TiMnCoPt (space group Pmmm) | MACE-MPA-0 (machine-learned potential) | formation energy from the elements: -0.49 eV per atom
zinc-blende SiGe (space group F-43m), under uniaxial strain of -1.2% in the [001] direction | DFT (PBEsol) (remark: doubtful: the gap is so narrow that the bands may be inverted) | average electron effective mass: 0.27 m_0
CaAg2Ge2 (space group I4/mmm), (001)-plane biaxial strain: +1.5% | DFT (PBEsol) | average volume per atom: 20.2 Å³/atom; vs experiment: unstrained CaAg2Ge2 (I4/mmm): volume = 20.49 Å³/atom (diffraction)
Ti2ScN (space group P63/mmc), on the lattice of Zr2ScN | DFT (PBEsol) (remark: doubtful: the cells may be in different spin or electronic states, so their differences needn't come from the stated change) | density of states within about 0.2 eV of the Fermi energy: 1.427 states/eV per atom
CaBi2O6 (space group P-31m), (10-10)-plane biaxial strain: -1% | hybrid DFT (HSE06) | theoretical E_g: 2.78 eV
BaRhTeO6 (space group P312) | MACE-MPA-0 (machine-learned potential) (remark: without LO-TO splitting) | top zone-centre optical mode: 602 1/cm
PbCd3S4 (space group Pm) | DFT (PBEsol) | formation energy from the elements: -0.52 eV per atom
In7Te (space group Fm-3m), under uniaxial strain of +0.8% in the [111] direction | hybrid DFT (HSE06) | average volume per atom: 28.2 Å³/atom